Computed values

Calculations on ordered GeS$_{0.5}$Te$_{0.5}$ (Cm) with LDA yield an atomic volume of 22.5 Å3/atom.
With PET-OMat-S (machine-learned potential), we obtain for Nb$_{4}$CN$_{3}$ (Cmm2) an atomic volume of 11.3 Å3/atom.
Calculations on rock-salt hafnium(IV) carbide with PBEsol+SOC yield an atomic volume of 12.2 Å3/atom.
Calculations on Ba2HfS2Se2 (I4/mmm) (-1.2% biaxial strain in the (001) plane) with rVV10+SOC yield an atomic volume of 28.7 Å3/atom.
Calculations on Hg$_{7}$S$_{2}$Se$_{2}$Te$_{3}$ (R3m) with PBEsol yield an atomic volume of 30.2 Å3/atom.
Calculations on B2 PdAl (Pm-3m) (+1.2% biaxial strain in the (001) plane) with HISS (remark: doubtful: the k-mesh, or the interpolation on it, may be too coarse) yield an atomic volume of 14.3 Å3/atom.
With PBEsol, we obtain for 2H delafossite silver aluminium oxide (under biaxial strain of -1.5% in the (11-20) plane) an atomic volume of 10.7 Å3/atom. In the lab, unstrained AgAlO2 (P63/mmc) shows a volume of 11.09 Å³/atom (diffraction).
With r²SCAN+SOC, we obtain for Pb2HgSSe2 (P3m1) an atomic volume of 34.3 Å3/atom.